ZnIn2SnO6 (space group P-3m1, trigonal); r²SCAN+rVV10; mass density: 7.12 g/cm^3; decomposition energy ΔEd (compound minus competing phases): 207 meV atom⁻¹; crystal binding energy relative to isolated atoms: 4.42 eV/atom
La2HfO4 (space group P3m1, trigonal); r²SCAN; mean atomic volume: 17.5 Å³/atom
MoMnC (space group P2_1/c, monoclinic); r²SCAN; formation energy from the elements: -0.10 eV/atom
Y2IrO5 (space group P-1); r²SCAN (remark: the magnetic order is undecided); largest atomic magnetic moment: 0.44 μ_B; saturation magnetic polarisation Js: 0.11 T; min(E_non-FM) − EFM: 0.0 meV per magnetic atom
TiTaN3 (space group P6_3/mmc, hexagonal); r²SCAN; formation energy from the elements: -1.26 eV/atom
Sc2TaS5 (space group P-3, trigonal); r²SCAN+rVV10; net spin moment: 0.00 Bohr magnetons per atom
Ba2Sr2BeO5 (space group P-1, triclinic); r²SCAN; formation energy from the elements: -2.77 eV/atom
BiRu2O5 (space group P21); r²SCAN+rVV10; net spin moment: 0.02 Bohr magnetons per atom
FeBSe3 (space group P-1, triclinic); r²SCAN+rVV10; mass density: 4.07 g/cm^3; decomposition energy ΔEd (compound minus competing phases): 72 meV atom⁻¹; crystal binding energy relative to isolated atoms: 4.09 eV/atom
CoAu2Te5 (space group P-3m1, trigonal); r²SCAN+rVV10; theoretical E_gap: 0.00 eV
bixbyite yttria; r²SCAN; shear modulus G: 66 GPa; Young's modulus of elasticity: 173 GPa [measured: shear modulus 66.3 GPa (single crystal, 295 K, Brillouin spectroscopy), Young's modulus 175 GPa (298 K)]
Mg4BeSi5F30 (space group R-3); r²SCAN; mean atomic volume: 10.7 Å³/atom
MoFe (space group R-3m, rhombohedral), double counting: fixed, bands: r2scan, kelvin: 600; r²SCAN+DMFT at 600 K with a fixed double counting; DMFT magnetic-ion character of the band-edge states (lesser of the two edge values, 0 if there is no gap or a broad band defines it): 0.00 %
ZrSi2N4 (space group P-3m1, trigonal); r²SCAN; mass density: 4.28 g/cm^3; decomposition energy ΔEd (compound minus competing phases): 256 meV atom⁻¹; crystal binding energy relative to isolated atoms: 6.08 eV/atom
MnIr4Ga3 (space group R-3m, rhombohedral); r²SCAN (remark: the magnetic order is undecided); largest atomic magnetic moment: 3.88 μ_B; saturation magnetic polarisation Js: 0.00 T; magnitude of the spin polarization at the Fermi level: 0.00 %; min(E_non-FM) − EFM: -2 meV per magnetic atom
Cs3BaInSn3 (space group C2/c), (010) surface; r²SCAN; surface energy γ: 0.25 J m-2
Li5NbO4 (space group P2/c, monoclinic); r²SCAN; net spin moment: 0.00 Bohr magnetons per atom
K3NaAg4(NO3)4F4 (space group Pm); r²SCAN; mass density: 3.65 g/cm^3; crystal binding energy relative to isolated atoms: 3.61 eV/atom
BaSc2Sn3 (space group C2/m); r²SCAN; mean atomic volume: 30.2 Å³/atom
CsLiGe2 (space group Fd-3m, cubic), (111) facet; r²SCAN (remark: may be polar); surface energy γ: 0.38 J m-2
Be8BC2N (space group P4/mmm); r²SCAN; B0: 189 GPa
V6InGa (space group Pm-3), (210) surface; r²SCAN; work function: 4.36 eV
Sc4Sn7Sb4S24 (space group C2/m, monoclinic); HSE06+D3; theoretical E_gap: 0.88 eV
NiGaSbS4 (space group P-42m); r²SCAN+rVV10; mass density: 3.82 g/cm^3; decomposition energy ΔEd (compound minus competing phases): 349 meV atom⁻¹; crystal binding energy relative to isolated atoms: 3.50 eV/atom; electronic DOS g(EF): 0.33 per eV per atom
Zr2PtSb4 (space group Pbam, orthorhombic); r²SCAN+rVV10; net spin moment: 0.00 Bohr magnetons per atom
Cs4(CN)I3 (space group R3m, rhombohedral); r²SCAN; shear modulus G: 4 GPa; Young's modulus of elasticity: 10 GPa
SrAl2SiO3N2 (space group P2_12_12_1, orthorhombic); r²SCAN; shear modulus G: 69 GPa; Young's modulus of elasticity: 176 GPa
Sc6ZnGaC2 (space group Fm-3m, cubic); r²SCAN; B0: 103 GPa
VSb3S6 (space group P2_1/m, monoclinic); r²SCAN+rVV10; mean atomic volume: 23.3 Å³/atom
Ni9Cu3Ge10Si2 (space group Pm, monoclinic); r²SCAN+rVV10; theoretical E_gap: 0.00 eV
TiCo2Zn (space group Fm-3m, cubic); r²SCAN; largest atomic magnetic moment: 1.17 μ_B; saturation magnetic polarisation Js: 0.00 T; magnitude of the spin polarization at the Fermi level: 0.00 %; min(E_non-FM) − EFM: -44.6 meV per magnetic atom
SbO(BF4) (space group P2_1, monoclinic); r²SCAN+rVV10; net spin moment: 0.00 Bohr magnetons per atom